We ran PBE on Ba2 O6 Ti1 Zr1 (space group Amm2, No. 38) and found that its a is 8.167 Å, its cell length b is 5.933 Å, its cell length c is 5.979 Å, its calculated density is 5.843 g/cc, its average distance from each atom to its closest neighbor is 2.143 Å and its smallest first-neighbour distance of titanium is 1.842 Å.
When baddeleyite-type TiO2 (space group P21/c) (at 12 GPa) is calculated with PBEsol, the a is 4.663 Å, the cell length b is 4.839 Å, the cell length c is 4.849 Å, the calculated density is 4.913 g/cc, the average distance from each atom to its closest neighbor is 1.908 Å and the smallest first-neighbour distance of titanium is 1.873 Å. When TiO2 (akaogiite, P21/c) at ambient pressure is measured, the density is 4.72 g/cm³.
When Ge3Si2C3 (space group Pm) is calculated with PBEsol, the a is 4.830 Å, the cell length b is 3.349 Å, the cell length c is 6.792 Å, the calculated density is 4.687 g/cc, the average distance from each atom to its closest neighbor is 1.855 Å and the lattice parameter β (conventional cell) is 90.22 deg.
When ordered Ga₀.₂₅Al₀.₇₅N (space group Pm, No. 6) is calculated with r²SCAN, the a is 5.038 Å, the cell length b is 3.125 Å, the cell length c is 5.410 Å, the calculated density is 4.029 g/cc, the average distance from each atom to its closest neighbor is 1.894 Å and the lattice parameter β (conventional cell) is 90.04 deg.
When Na2 O6 Sn1 W1 (space group R-3, No. 148) (biaxially strained by -0.75% in the (0001) plane) is calculated with PBEsol, the a is 5.448 Å, the cell length c is 13.62 Å, the calculated density is 6.325 g/cc, the average distance from each atom to its closest neighbor is 2.010 Å, the smallest first-neighbour distance of sodium is 2.324 Å and the longest Na–neighbour distance in the first coordination sphere is 2.324 Å.
When NaMn3Co4O12 (space group Im-3) is calculated with PBE+U, the a is 7.292 Å.
We ran PBE+D3(BJ) on S1 Se1 W1 (space group P3m1, No. 156) (uniaxially strained by -1.5% along [11-20]) and found that its a is 3.210 Å, its cell length c is 24.97 Å, its calculated density is 8.867 g/cc, its average distance from each atom to its closest neighbor is 2.455 Å, its smallest first-neighbour distance of tungsten is 2.404 Å and its longest W–neighbour distance in the first coordination sphere is 2.536 Å.
We ran PBEsol on C1 N1 Zr2 (space group R-3m, No. 166) (biaxially strained by -0.5% in the (0001) plane) and found that its a is 3.247 Å, its cell length c is 16.05 Å, its calculated density is 7.085 g/cc, its average distance from each atom to its closest neighbor is 2.300 Å, its smallest first-neighbour distance of nitrogen is 2.309 Å and its longest N–neighbour distance in the first coordination sphere is 2.309 Å.
When Cd1 Mn1 S2 (space group Cm, No. 8) is calculated with PBEsol, the a is 6.824 Å, the cell length b is 4.010 Å, the cell length c is 6.533 Å, the calculated density is 4.301 g/cc, the average distance from each atom to its closest neighbor is 2.392 Å and the lattice parameter β (conventional cell) is 90.73 deg.
We ran r²SCAN on Al1 C1 Hf1 Nb1 (space group P-3m1, No. 164) and found that its a is 3.180 Å, its cell length c is 14.14 Å, its calculated density is 8.327 g/cc and its average distance from each atom to its closest neighbor is 2.384 Å.
When ZnHgSeTe (space group Pmm2) (-1% biaxial strain in the (100) plane) is calculated with PBE, the a is 4.391 Å, the cell length b is 4.362 Å, the cell length c is 6.184 Å, the calculated density is 6.625 g/cc, the average distance from each atom to its closest neighbor is 2.612 Å and the smallest first-neighbour distance of selenium is 2.542 Å.
When cubic germanium monotelluride is calculated with PBEsol, the a is 5.893 Å, the calculated density is 6.498 g/cc and the average distance from each atom to its closest neighbor is 2.947 Å. In experiments on GeTe (Fm-3m), a = 6.01 Å (β, rock-salt, high-temperature phase, stable above 630-700 K) and the density is 5.97 g/cm³ (NaCl type, solid at the melting point).
When TaMoPt2Se8 (space group P-6m2) is calculated with r²SCAN+rVV10, the a is 3.456 Å, the cell length c is 25.04 Å, the calculated density is 8.325 g/cc, the average distance from each atom to its closest neighbor is 2.552 Å, the smallest first-neighbour distance of selenium is 2.502 Å and the longest Se–neighbour distance in the first coordination sphere is 2.594 Å.
We ran PBEsol on Ga4Sb3As (space group P-43m) and found that its a is 6.004 Å, its calculated density is 5.518 g/cc and its average distance from each atom to its closest neighbor is 2.554 Å.
We ran PBEsol on ZnBi (space group Pbca) and found that its a is 6.378 Å, its cell length b is 7.946 Å, its cell length c is 8.294 Å, its calculated density is 8.670 g/cc, its average distance from each atom to its closest neighbor is 2.686 Å and its smallest first-neighbour distance of bismuth is 2.730 Å.
When ordered In₀.₅Ga₀.₅S (space group P-6m2, No. 187) is calculated with PBE+D3(BJ), the a is 3.733 Å, the cell length c is 15.83 Å, the calculated density is 4.324 g/cc, the average distance from each atom to its closest neighbor is 2.445 Å, the smallest first-neighbour distance of gallium is 2.391 Å and the longest Ga–neighbour distance in the first coordination sphere is 2.459 Å.
We ran PBE on In9 Lu2 Sc1 (space group P-3m1, No. 164) and found that its a is 6.474 Å, its cell length c is 8.000 Å, its calculated density is 8.169 g/cc, its average distance from each atom to its closest neighbor is 3.225 Å, its smallest first-neighbour distance of indium is 3.215 Å and its longest In–neighbour distance in the first coordination sphere is 3.295 Å.
We ran PBE on Fe1 Mg1 O2 (space group R-3m, No. 166) (uniaxially strained by +2% along [1-100]) and found that its a is 3.030 Å, its cell length c is 15.10 Å, its calculated density is 4.714 g/cc, its average distance from each atom to its closest neighbor is 2.118 Å, its smallest first-neighbour distance of magnesium is 2.097 Å and its longest Mg–neighbour distance in the first coordination sphere is 2.127 Å.
We ran rev-vdW-DF2 on manganese phosphorus trisulfide (space group C2/m, No. 12) (biaxially strained by +0.8% in the (001) plane) and found that its a is 6.041 Å, its cell length b is 10.48 Å, its cell length c is 6.679 Å, its calculated density is 2.997 g/cc, its average distance from each atom to its closest neighbor is 2.154 Å and its smallest first-neighbour distance of phosphorus is 2.048 Å. As measured, MnPS3 (monoclinic layered, C2/m) has a = 6.05, b = 10.52, c = 6.8 Å (powder, 300 K, diffraction, on the paper's own axes).
We ran r²SCAN+D3(BJ) on 1T-hafnium diselenide and found that its a is 3.743 Å, its cell length c is 6.199 Å, its calculated density is 7.425 g/cc and its average distance from each atom to its closest neighbor is 2.662 Å. When it is measured, a = 3.75 Å (hexagonal) and the density is 7.46 g/cm³.
When a 2D slab of Hf1 S2 Se2 Sn1 (-1.5% in-plane uniaxial strain perpendicular to the shortest lattice vector) is calculated with PBE, the a is 3.730 Å, the cell length b is 6.508 Å, the average distance from each atom to its closest neighbor is 2.590 Å, the thickness excluding van der Waals radii is 3.116 Å, the smallest first-neighbour distance of sulfur is 2.514 Å and the longest S–neighbour distance in the first coordination sphere is 2.757 Å.
When Ga12 Pb1 Sn1 (space group P4/mmm, No. 123) (pressurized to 6 GPa) is calculated with PBE, the a is 5.791 Å, the cell length c is 11.58 Å, the calculated density is 4.970 g/cc, the average distance from each atom to its closest neighbor is 2.522 Å and the average distance from the Ga site to its 5 nearest neighbors is 2.459 Å.
When Ge1 Hf1 Si3 Ti3 (space group Pm, No. 6) (biaxially strained by +1.6% in the (010) plane) is calculated with PBEsol, the a is 5.148 Å, the cell length b is 3.638 Å, the cell length c is 6.717 Å, the calculated density is 6.321 g/cc, the average distance from each atom to its closest neighbor is 2.526 Å and the smallest first-neighbour distance of hafnium is 2.629 Å.
We ran PBEsol on Al1 Ga1 In2 N4 (space group P3m1, No. 156) (biaxially strained by -1% in the (0001) plane) and found that its a is 3.301 Å, its cell length c is 11.00 Å, its calculated density is 6.117 g/cc, its average distance from each atom to its closest neighbor is 1.988 Å, its smallest first-neighbour distance of indium is 2.091 Å and its longest In–neighbour distance in the first coordination sphere is 2.170 Å.
When Pb2AsTaO6 (space group P4/mmm) (at 8 GPa) is calculated with PBE, the a is 4.028 Å, the cell length c is 8.148 Å, the calculated density is 9.625 g/cc, the average distance from each atom to its closest neighbor is 2.140 Å and the average distance from the As site to its 6 nearest neighbors is 2.047 Å.
We ran PBEsol on Sc4InN5 (space group Immm) (+1.5% biaxial strain in the (100) plane) and found that its a is 3.175 Å, its cell length b is 4.579 Å, its cell length c is 16.15 Å, its calculated density is 5.158 g/cc, its average distance from each atom to its closest neighbor is 2.236 Å and its smallest first-neighbour distance of nitrogen is 2.207 Å.
When Ge1 P4 Si2 Zn1 (space group I-4, No. 82) is calculated with PBE, the a is 5.683 Å, the cell length c is 9.971 Å, the calculated density is 3.280 g/cc and the average distance from each atom to its closest neighbor is 2.311 Å.
We ran PBE on Y3GaAs4 (space group P3m1) (at 8 GPa) and found that its a is 4.644 Å, its cell length c is 11.19 Å, its calculated density is 5.057 g/cc and its average distance from each atom to its closest neighbor is 2.675 Å.
When Al2 Ni3 Pt3 (space group Pmmm, No. 47) (biaxially strained by +0.8% in the (001) plane) is calculated with PBE, the a is 3.671 Å, the cell length b is 3.869 Å, the cell length c is 7.522 Å, the calculated density is 12.67 g/cc, the average distance from each atom to its closest neighbor is 2.588 Å and the smallest first-neighbour distance of aluminum is 2.564 Å.
When Cr3Ga (space group Pm-3n) is calculated with PBEsol, the a is 4.535 Å, the calculated density is 8.038 g/cc and the average distance from each atom to its closest neighbor is 2.334 Å. In experiments on it, a = 4.64 Å (Cr3Si type).
When Mg4 O7 Zn3 (space group Cm, No. 8) is calculated with PBEsol, the a is 13.04 Å, the cell length b is 3.001 Å, the cell length c is 7.338 Å, the calculated density is 5.053 g/cc, the average distance from each atom to its closest neighbor is 2.104 Å and the lattice parameter β (conventional cell) is 112.0 deg.
We ran PBEsol on diplatinum silicide (space group P-62m, No. 189) (biaxially strained by -4.5% in the (0001) plane) and found that its a is 6.195 Å, its cell length c is 3.827 Å, its calculated density is 16.38 g/cc, its average distance from each atom to its closest neighbor is 2.356 Å, its smallest first-neighbour distance of platinum is 2.309 Å and its out-of-plane strain normal to (0001) is 7.885 %. Measurements on unstrained Pt2Si (C22, P-62m) find a = 6.525, c = 3.603 Å. Measurements on unstrained Pt2Si (β, Fe2P type, P-62m) find a density of 16.271 g/cm³ (X-ray density).